Computed values

## Na4HF3 in Pm-3m
PET-OMAD-S (machine-learned potential) results
shear modulus (VRH average): 29.84 GPa
Hill Young's modulus E_H: 71.12 GPa
highest Γ-point phonon frequency of the simulation cell: 800.3 cm^-1
excess enthalpy over a mechanical mixture of Fm-3m NaF and Fm-3m NaH: 0.416 meV/atom
VRH Poisson's ratio: 0.192
v_L (polycrystal): 5.662 km s⁻¹

## wurtzite SiC, biaxially strained by +0.8% in the (11-20) plane
MACE-MPA-0 (machine-learned potential) results
total energy per atom referenced to zero strain: 2.210 meV/atom
mean in-plane normal stress in the tension-positive convention: 4.131 GPa

## wurtzite CdS
Stillinger-Weber (force field) results
V/N: 24.8 A^3/atom
lab value: volume 25.12 Å³/atom (diffraction)

## rhombohedral MgZnO2 in R3m, No. 160, biaxially strained by -0.75% in the (0001) plane
PET-MAD-S 1.6 (machine-learned potential) results
lowest ω_opt(Γ) (< 0 if imaginary): 117.9 cm^-1

## diamond (C), 8 GPa
GGA-PBEsol results
V/N: 5.5 A^3/atom
lab value: C (Fd-3m) at ambient pressure: volume 5.67 Å³/atom (313 K, diffraction)

## rhombohedral CaCdC2O6 in R-3, No. 148
PBE+D3 results
direction-averaged hole mass m_h (harmonic mean): 2.027 m0

## trigonal TiNbB in P3m1, No. 156, with the lattice vectors of TiNbC
r²SCAN results
300 K lattice-scattering resistivity in the basal plane: 25.29 uOhm cm
c-axis ρ_e-ph at room temperature: 91.90 uOhm cm
electron-phonon coupling strength λ: 0.362
mean free path l_e of conduction electrons at room temperature: 4.144 nm

## delta-TiCu
LDA results
E_f: -0.05 eV/atom
lab value: TiCu (P4/nmm): formation enthalpy -22.25 kJ/mol, or -0.1153 eV/atom (calorimetry)